{"formula": "cubic potassium fluoride", "sg": "Fm-3m, #225", "experiment": "formation enthalpy -2.94 eV/atom (298.15 K, National Bureau of Standards evaluated thermochemical data)", "xc": "vdW-DF3-opt2", "E_form [eV per atom]": -2.9}
{"formula": "anti-NiAs-type chromium monohydride", "experiment": "formation enthalpy -0.031 eV/atom (298 to 423 K)", "xc": "optB88-vdW", "E_form [eV per atom]": 0.0}
{"formula": "cubic perovskite rubidium calcium fluoride", "xc": "PBE+D3", "E_form [eV per atom]": -3.5}
{"formula": "nine-layer rhombohedral barium ruthenate", "xc": "vdW-DF-cx", "E_form [eV per atom]": -2.0}